Simulation summary

ordered Ga0.5Al0.5P (space group No. 156) by GFN1-xTB (tight binding) -> volume 21.9 Å³/atom
AlMg2NaS4 (space group No. 121) by rSCAN -> volume 22.6 Å³/atom
NiRu2W (space group No. 123) by r2SCAN+rVV10 -> volume 13.2 Å³/atom
Mn2BaSb2 (space group No. 139) by MACE-MPA-0 (machine-learned potential) (remark: not the ground state) -> volume 26.2 Å³/atom
AlNaSiSe4 (space group No. 82) by DFT-HSE06 -> volume 26.5 Å³/atom
CaCdHgF6 (space group Imm2) by TM -> volume 13.7 Å³/atom
PdB (space group No. 139) by DFT-PBEsol -> volume 13.2 Å³/atom
Cu4SrBaO4 (space group No. 119) by AM05 -> volume 15.4 Å³/atom
half-Heusler FeTaSb (space group No. 216), +2.4% isotropic strain within the (111) plane by DFT-r2SCAN -> volume 17.7 Å³/atom
Ir2Zr2Ca (space group No. 139) by LAK -> volume 23.1 Å³/atom
cubic FeBaO3 by BLYP -> volume 13.0 Å³/atom; vs experiment: FeBaO3 (R3m): volume 13.08 Å³/atom (293 K, diffraction)
Ca2NaPO (space group No. 123) by mBEEF -> volume 19.1 Å³/atom
CdZnN4F4 (space group No. 12) by HSE06+D3(BJ) -> volume 15.3 Å³/atom
ZnHg2Se3 (space group No. 156) by DFT (LDA) -> volume 25.7 Å³/atom
Pt3Mo (space group No. 123) by DFT-PBEsol -> volume 14.9 Å³/atom
Au3NbMg2 (space group No. 123) by r2SCAN-L -> volume 17.6 Å³/atom
RuAl5 (space group Pmmm) by DFT-PBEsol -> volume 14.9 Å³/atom
Ga2SiSe (space group No. 122), +0.5% isotropic strain within the (100) plane by SevenNet-l3i5 (machine-learned potential) -> volume 24.8 Å³/atom
WReS3Se (space group P3m1) by rVV10 -> volume 19.0 Å³/atom
TiTaNbAl5 (space group P4/mmm) by AM05 -> volume 16.0 Å³/atom
AuBa (space group No. 194) by DFT-PBEsol -> volume 33.3 Å³/atom; vs experiment: AuBa (Pnma): volume 32.83 Å³/atom (diffraction)
LaCsTe2 (space group No. 194) by PET-MAD-S 1.6 (machine-learned potential) -> volume 43.5 Å³/atom
MnZr2B4 (space group No. 71) by DFT-HSE06 (remark: doubtful) -> volume 11.4 Å³/atom
MnTe (space group No. 194) by DFT-PBEsol (remark: not the ground state) -> volume 20.7 Å³/atom; vs experiment: MnTe (Fm-3m): volume 26.73 Å³/atom (diffraction)